Calculated properties

compound & space group & case & observed & theory & remark & result \\
\hline
Ca4LuB3O10 & Cm & neutral O monovacancy (site 4 of 6), 36-atom host supercell, chemical potentials taken from the elemental phases & - & DFT (r2SCAN) & - & E_form 6.60 eV \\
(110)-oriented La2H5 surface & I4_1/amd & thickness t = 5.8 Å & - & DFT-PBEsol & - & geometric slab thickness excluding atomic radii 4.009 Å; shortest interatomic distance 2.238 Å \\
Zr2Ag & I4/mmm & Au-for-Ag substitution, substitution level 1/9 & - & DFT (r2SCAN) & - & lattice parameter along the a axis 3.270 Å; c-axis lattice parameter 11.94 Å; average distance from the dopant site to its 12 nearest neighbors 3.104 Å; relative change in mean atomic volume -0.143 % \\
manganese tetraboride (MnB4) & Pnnm & (010) facet, thickness t = 13.3 Å & - & DFT (r2SCAN) & - & average DOS within approximately ±0.2 eV of the Fermi level 0.112 states/eV per atom; spin polarisation near the Fermi level 1.82 %; largest atomic spin magnetic moment 1.837 μ_B \\
(001)-oriented Ti2Rh surface & Cmcm & thickness t = 4.3 Å & - & DFT (r2SCAN) & - & average nearest-neighbor distance 2.512 Å; geometric slab thickness excluding atomic radii 2.263 Å; shortest interatomic distance 2.489 Å \\
Mg3Zn2Sn & P4/mmm & - & - & DFT (r2SCAN) & - & lattice parameter along the a axis 3.273 Å; c-axis lattice parameter 10.92 Å \\
(101)-oriented Ca4PdAg surface & P4/mcc & thickness t = 9.5 Å & - & DFT-PBEsol & - & specific surface energy 0.60 J m⁻² \\
(10-10)-oriented LiTiTe2 surface & P-3m1 & thickness t = 10.1 Å & - & DFT-PBEsol & - & specific surface energy 0.46 J m⁻² \\
Ba3In2Bi4 & - & (010) slab, thickness ≈ 7 Å, indices referred to the ordered cell & - & DFT (r2SCAN) & - & electron affinity (EA) 3.17 eV \\
tantalum disilicide (TaSi2) & P3_112 & Sn-for-Si substitution, substitution level 1/18 & - & DFT (r2SCAN) & - & lattice parameter along the a axis 4.819 Å; c-axis lattice parameter 6.611 Å; average distance from the dopant site to its 14 nearest neighbors 2.914 Å; relative change in mean atomic volume 2.430 % \\
LuAP (LuAlO3) & Imma & neutral Lu monovacancy, supercell of 40 atoms & - & DFT (r2SCAN) & - & mean outward NN displacement Δr around the defect 0.144 Å; largest atomic shift in the host crystal 0.165 Å \\
Eu2ZnIn3 & Cm & - & - & hybrid DFT (HSE06) & - & average volume per atom 27.7 Å³ per atom \\
ZnHfO3 & Pnma & - & - & DFT (r2SCAN) & - & heat of formation -2.91 eV per atom \\
YMn2Ge2 & I4/mmm & - & ordered moment = 2.23 μB (for Mn, 2 K, neutron powder diffraction) & hybrid DFT (HSE06) & - & average DOS within approximately ±0.2 eV of the Fermi level 0.389 states/eV per atom; spin polarisation near the Fermi level -38.22 %; largest atomic spin magnetic moment 3.710 μ_B \\
TiWO5 & Cm & (010) surface, 3.8 Å film & - & HISS & - & computed Eg 5.03 eV \\
(11-20)-oriented TaVN surface & P3m1 & thickness t = 4.5 Å & - & r2SCAN+SOC & - & electron work function 3.65 eV \\
Sc2ZrCo3 & P4/mmm & - & - & DFT-PBEsol & - & aggregate shear-wave velocity VS 3.011 km/s; elastic-constant Debye temperature TD 406.6 K \\
PtNi3Si2 & P4mm & Ge substituting for Si (next to 5 Ni and 4 Pt), 1 in 8 & - & DFT-PBEsol & - & substitution energy 0.81 eV \\
HfFeRhIn & F-43m & neutral Hf-on-In antisite, supercell of 32 atoms & - & hybrid DFT (HSE06) & - & average DOS within approximately ±0.4 eV of the Fermi level 0.478 states/eV per atom \\
BaSr & P-3m1 & - & - & DFT-PBEsol & - & average DOS within approximately ±0.2 eV of the Fermi level 1.468 states/eV per atom; Fermi-surface average of vF 2.072 10⁵ m/s \\
NaLi2Lu3Rh3Sb3 & Imm2 & - & - & SCAN & doubtful: it includes the strain energy of another functional's geometry & enthalpy of mixing ΔH_mix from the F-43m end members LiLuRhSb and NaLuRhSb 4.401 meV/atom \\
ZrTiSe2Te2 & - & P-for-Te substitution (site 4 of 4) in a sheet, substitution level 1/12 & - & PET-OMAD-S (machine-learned potential) & - & substitution energy 0.92 eV \\
Ag3PSe4 & P-43n & Sn substituting for P, 1 in 4 & - & hybrid DFT (HSE06) & doubtful: it includes the strain energy of another functional's geometry & substitution energy 0.09 eV \\
Mn4Co3Ni & P4/mmm & (110) surface, 4.0 Å film & - & r2SCAN+rVV10 & - & average DOS within approximately ±0.2 eV of the Fermi level 0.651 states/eV per atom; spin polarisation near the Fermi level -48.79 %; largest atomic spin magnetic moment 4.112 μ_B \\